First-principles data

We ran r2SCAN+rVV10 on orthorhombic OsGdC₂ in Amm2, #38 (remark: the magnetic order is undecided) and found that its net magnetic moment is 0.0 μB per atom.
When MgZn2Se3 in I-4m2 is calculated with an optimally tuned hybrid with spin-orbit coupling, the calculated band gap is 3.4 eV.
When orthorhombic CoSr₂O₃Cl in Pmmn, #59 is calculated with r2SCAN+rVV10, the largest atomic moment is 2.68 μB and the magnetisation is 0.00 T. As measured, CoSr2O3Cl (P4/nmm) has an ordered moment of 2.82 μB (for Co, 3 K, neutron powder diffraction).
When hexagonal Co₃ZrB₂ in P6/mmm, #191 is calculated with DFT (r2SCAN), the volume is 10 Å³ per atom. In the lab, Co3ZrB2 (P6/mmm) shows a volume of 10.39 Å³/atom (diffraction).